Calculations on the (001) surface of NaO2Cl (C2/c, no. 15) (11.4 Å film) with HISS (remark: doubtful: it includes the strain energy of another functional's geometry) yield a specific surface energy of 0.16 J m⁻².
Calculations on Ge replacing Al in Ca3Al2Si2 (C2/m, no. 12) (1 in 10) with hybrid DFT (HSE06) yield a near-Fermi-level density of states (DOS, window half-width ≈ 0.4 eV) of 0.241 states/eV per atom.
Calculations on wurtzite AlAs (P63mc, no. 186) with DFT (LDA) yield an electron effective mass m* of 0.29 m0. Experimentally, AlAs (F-43m) has an electron mass of 0.71 m_e (low temperature).
Calculations on Mn substituting for Ru in B20 RuGe (P213) (1 in 16) with hybrid DFT (HSE06) yield a computed widest band gap in the vicinity of the Fermi level of 0.422 eV, a computed HOMO-LUMO gap of 0.422 eV, a total spin moment per cell of 5 μB and a highest spin moment of any atom of 4.105 μB. When undoped RuGe (B20 cubic, P213) is measured, the band gap is 0.15 eV (ceramic, electrical resistivity).
With hybrid DFT (HSE06), we obtain for the (11-20) surface of ScPt4Al3 (R-3m, no. 166) (6.4 Å film) (remark: doubtful: it includes the strain energy of another functional's geometry) a specific surface energy of 1.59 J m⁻².
Calculations on the (101) surface of CoNi4Cu (P4/mmm, no. 123) (7.2 Å film) with DFT (PBEsol) yield a near-Fermi-level density of states (DOS, window half-width ≈ 0.2 eV) of 1.368 states/eV per atom, a degree of spin polarisation around E_F of -75.16 % and a highest spin moment of any atom of 1.853 μB.
With DFT (PBEsol), we obtain for a (0001)-cut slab of Fe (about 8 Å thick) a near-Fermi-level density of states (DOS, window half-width ≈ 0.2 eV) of 1.476 states/eV per atom, a degree of spin polarisation around E_F of 7.03 % and a highest spin moment of any atom of 1.295 μB.
With DFT (r2SCAN), we obtain for the (010) surface of LaCoC (P21/c, no. 14) (6.2 Å film) a computed electronic band gap of 0.17 eV.
With hybrid DFT (HSE06), we obtain for P replacing S (4-fold site) in LaScNiS3 (P21/m, no. 11) (1 in 12) a computed HOMO-LUMO gap of 0.000 eV.
With HISS, we obtain for Y2IrSi2 (C2/m, no. 12) a near-Fermi-level density of states (DOS, window half-width ≈ 0.2 eV) of 0.480 states/eV per atom.
With hybrid DFT (HSE06), we obtain for Pb4STeSe2 (P21/m, no. 11) a mean atomic volume of 29.8 Å^3/atom.
Calculations on Pb3Sn2S4Se (I4mm) with DFT (PBEsol) yield a unit cell dimension a of 4.153 Å, a unit-cell parameter c of 29.41 Å, a D_calc of 6.981 g/cm^3, a mean NN distance of 2.891 Å and a shortest interatomic contact of 2.820 Å.
With hybrid DFT (HSE06), we obtain for the (110) surface of LaYAgCu (P4mm, no. 99) (10.0 Å film) a near-Fermi-level density of states (DOS, window half-width ≈ 0.2 eV) of 0.748 states/eV per atom.
Calculations on the (010) surface of MgHg2Te3 (Cc, no. 9) (20.6 Å film) with DFT (r2SCAN) yield an IP of 5.31 eV.
With DFT (LDA), we obtain for BiSbSe2Te (P21/m, no. 11) (remark: doubtful: the gap is so narrow that the bands may be inverted) a hole effective mass m_h* harmonically averaged over directions of 0.086 m0.
With DFT (r2SCAN), we obtain for Na substituting for Cu in chalcopyrite CuBSe2 (I-42d) (1 in 8) a unit cell dimension a of 5.380 Å, a unit-cell parameter c of 9.572 Å, an average distance from the dopant site to its 4 nearest neighbors of 2.549 Å and a relative change in mean atomic volume of 2.441 %.
Calculations on the (11-20) surface of SrMgPd2 (R-3m, no. 166) (9.0 Å film) with vdW-DF-C09 (remark: doubtful) yield a near-Fermi-level density of states (DOS, window half-width ≈ 0.2 eV) of 0.369 states/eV per atom.
With HISS, we obtain for Ag4Sn2Se5 (R-3m, no. 166) a near-Fermi-level density of states (DOS, window half-width ≈ 0.4 eV) of 0.394 states/eV per atom.
Calculations on a neutral Ni antisite on the Au site in La2Ni3AuAs4 (P-4m2, no. 115) (40-atom cell) with rSCAN yield a near-Fermi-level density of states (DOS, window half-width ≈ 0.4 eV) of 0.449 states/eV per atom.
With DFT (r2SCAN), we obtain for Sb substituting for Sn in ilmenite CdSnO3 (R-3) (1 in 8) a unit cell dimension a of 5.487 Å, a unit-cell parameter c of 15.10 Å, an average distance from the dopant site to its 6 nearest neighbors of 2.019 Å and a relative change in mean atomic volume of 0.926 %.
With DFT (r2SCAN), we obtain for TaMoRuRh5 (Amm2, no. 38) an E_f of -0.41 eV per atom.
Calculations on vanadium replacing Hg in beta-HgS (1 in 27) with DFT (LDA) (remark: doubtful: it includes the strain energy of another functional's geometry) yield a substitutional energy of -0.56 eV.
With hybrid DFT (HSE06), we obtain for Ru replacing Ir in NaBaIrH6 (F-43m, no. 216) (1 in 4) (remark: doubtful: the run may have ended in a false, metastable or unconverged electronic or spin state) a computed widest band gap in the vicinity of the Fermi level of 2.462 eV and a computed HOMO-LUMO gap of 2.462 eV.
With DFT (PBEsol), we obtain for a neutral O vacancy (next to 1 Pb and 2 Ti) in TiPbO4 (I41md) (24-atom cell, from the pure elements) (remark: doubtful: the cell's symmetry or starting geometry may have kept it from a lower structure) an E_form of 1.27 eV.
Calculations on the (100) surface of SrCuNiP2 (I-4m2) (6.0 Å film) with DFT (PBEsol) yield an electron work function of 3.62 eV.
With DFT (PBEsol), we obtain for the (10-10) surface of CrGe (P6/mmm) (5.7 Å film) (remark: doubtful) an electron work function of 4.42 eV.
With DFT (r2SCAN), we obtain for Cl replacing S (next to 3 In and 1 Rh) in RhIn2S4 (Imma, no. 74) (1 in 16) a substitutional energy of -0.14 eV.
With DFT (PBEsol), we obtain for a neutral Cl vacancy (3-fold site) in cotunnite-type EuCl2 (24-atom cell) a mean radial displacement of the defect's first coordination shell (positive outward) of 0.005 Å and a displacement d_max of the most displaced host atom of 0.087 Å.
Calculations on Sc substituting for Zr in ZrTiTe4 (P2/m) (1 in 4) with hybrid DFT (HSE06) yield a near-Fermi-level density of states (DOS, window half-width ≈ 0.4 eV) of 0.172 states/eV per atom.
Calculations on a neutral Ta vacancy in TaTi5C4Si2 (P-3m1, no. 164) (48-atom cell) with DFT (r2SCAN) yield a mean radial displacement of the defect's first coordination shell (positive outward) of 0.063 Å and a displacement d_max of the most displaced host atom of 0.091 Å.
Calculations on Se substituting for Te (next to 3 Hf) in a sheet of Hf3TiTe8 (1 in 24) with DFT (LDA) (remark: doubtful: it includes the strain energy of another functional's geometry) yield a substitutional energy of -0.90 eV.
With DFT (LDA), we obtain for the (010) surface of Cu2CdGeS3Se (Cm, no. 8) (11.7 Å film) (remark: doubtful: it includes the strain energy of another functional's geometry) a specific surface energy of 0.75 J m⁻².